Q: What does GFN1-xTB (tight binding) give for SnSi$_{5}$C$_{6}$ (Cm, monoclinic) (remark: without LO-TO splitting)?
A: The highest zone-center phonon is 849 cm-1.

Task: estimate the PET-MAD-S 1.6 (machine-learned potential) result for InRuZrMg (P4mm, tetragonal).
Answer: volume 19.2 Å³/atom

Q: What does PBE+D3(BJ) give for In3As2Sb (Pm)?
A: The theoretical band gap is 0.00 eV.

Task: estimate the GW (G₀W₀@PBE) result for Na3LiS4 (P-6m2) (-3% uniaxial strain along [0001]).
Answer: theoretical smallest direct gap 2.949 eV

Task: estimate the DFT-PBE result for L12 ZnPt$_{3}$.
Answer: density 17.82 g/cm³, mean distance to the nearest neighbour 2.778 Å, lattice constant a 3.928 Å and mean distance from the Zn site to its 12 nearest neighbours 2.778 Å
Measurements on it find a = 3.893 Å (diffraction).

Task: estimate the DFT-PBEsol result for Sn$_{2}$Cu$_{3}$Ag$_{3}$ (Pm, monoclinic) (-1.5% biaxial strain in the (001) plane) (remark: doubtful).
Answer: energy relative to the unstrained cell 3.726 meV/atom

Task: estimate the DFT (LDA) result for GaMg$_{14}$Ba (Amm2, orthorhombic) (-1% biaxial strain in the (010) plane).
Answer: lattice constant a 10.06 Å, lattice constant b 6.349 Å, lattice constant c 11.47 Å, density 2.479 g/cm³, mean distance to the nearest neighbour 3.012 Å and shortest distance from Mg to its first shell of neighbours 2.828 Å

Task: estimate the rev-vdW-DF2 result for SbBN2 (P-6m2).
Answer: theoretical band gap 0.00 eV

Task: estimate the DFT-r2SCAN result for Ag$_{2}$Se (Fm$\bar{3}$m, cubic) (+1.2% biaxial strain in the (001) plane).
Answer: energy relative to the unstrained cell 0.123 meV/atom and mean in-plane stress, positive in tension 0.128 GPa

Task: estimate the CHGNet 0.3.0 (machine-learned potential) result for Hf$_{4}$C$_{3}$N (Pm$\bar{3}$m, cubic) (+2.4% biaxial strain in the (001) plane).
Answer: energy relative to the unstrained cell 16.89 meV/atom and mean in-plane stress, positive in tension 8.223 GPa

Q: What does MACE-MPA-0 (machine-learned potential) give for Ti2GaAl (P4/mmm) (+1.5% uniaxial strain along [110])?
A: The volume is 16.0 Å³/atom.

Task: estimate the DFT (LDA) result for galena (PbS) (Fm$\bar{3}$m, cubic).
Answer: Poisson's ratio (Hill average) 0.268, longitudinal speed of sound in a polycrystal 3.805 km/s, transverse speed of sound in a polycrystal 2.141 km/s and elastic Debye temperature 241.9 K
In the lab, it shows a Poisson's ratio of 0.27 (polycrystal, PECS sintered), a longitudinal speed of sound of 3450 m/s (300 K, ultrasonic pulse-echo), a transverse speed of sound of 1.91 km/s (NaCl type) and a Debye temperature of 220 K (calorimetric, average over 20-260 K).

Task: estimate the PET-OMat-S (machine-learned potential) result for Al$_{4}$IrPd (P4/mmm, tetragonal).
Answer: elastic constant C44 47.42 GPa

Task: estimate the DFT-r2SCAN result for γ-Si$_{3}$N$_{4}$ (Fd$\bar{3}$m, cubic).
Answer: volume 8.3 Å³/atom
When Si3N4 (P63/m) is measured, the volume is 10.40 Å³/atom (295 K, diffraction).

Q: What does DFT (LDA) give for Mo$_{4}$Ta$_{2}$CN$_{5}$ (P3m1, trigonal)?
A: The density of states within about 0.4 eV of the Fermi level is 0.384 states/eV per atom.

Task: estimate the DFT-r2SCAN result for NaLaTi2O6 (P4/mmm).
Answer: density 5.019 g/cm³, mean distance to the nearest neighbour 2.084 Å, lattice constant a 3.866 Å, lattice constant c 7.827 Å and mean distance from the Ti site to its 6 nearest neighbours 1.948 Å

Q: What does PW91 give for MoIrGe2 (P21) (-2.4% biaxial strain in the (001) plane)?
A: The density of states within about 0.2 eV of the Fermi level is 0.596 states/eV per atom.

Q: What does DFT-PBE give for Na2Li2OSe (R-3m) (remark: doubtful; without LO-TO splitting)?
A: The highest zone-center phonon is 424 cm-1.

Q: What does Stillinger-Weber (force field) give for ordered Hg$_{0.5}$Zn$_{0.5}$Se$_{0.5}$Te$_{0.5}$ (P3m1, trigonal)?
A: The bulk modulus is 56 GPa.

Q: What does PET-MAD-S 1.6 (machine-learned potential) give for GeSiCSn (P3m1, trigonal) (+0.8% biaxial strain in the (0001) plane)?
A: The volume is 18.7 Å³/atom.

Task: estimate the Stillinger-Weber (force field) result for Zn$_{2}$Hg$_{3}$CdSe$_{6}$ (P3m1, trigonal).
Answer: volume 26.1 Å³/atom

Task: estimate the DFT-PBEsol result for VTaO$_{4}$ (Pmn2$_{1}$, orthorhombic) (on the lattice of TaNbO4).
Answer: magnetic moment 0.31 μB/atom

Task: estimate the DFT-PBEsol result for Cs5AgTe3 (P-62m).
Answer: elastic constant C44 -2.07 GPa

Task: estimate the PET-OMat-S (machine-learned potential) result for CuPt$_{2}$Co$_{6}$Fe$_{5}$ (P4mm, tetragonal).
Answer: shear modulus (Hill average) 67.81 GPa, Young's modulus (Hill average) 180.9 GPa, elastic constant C11 236.5 GPa, elastic constant C12 140.0 GPa, elastic constant C13 168.6 GPa and elastic constant C33 208.8 GPa